Compound, Symmetry, Case, Method, Calculated band gap Eg [eV], observed
rhombohedral Al₂In₃P₅, #160, -2% biaxial strain parallel to (112̄0), DFT (r2SCAN), 1.2, "Al2In3P5 (alloy, P63mc): band gap = 2.23 eV (nanostructure, 300 K, photoluminescence)"
tetragonal CeNi₂P₂, #139, -1.6% biaxial strain parallel to (100), r2SCAN-L, 0.0, -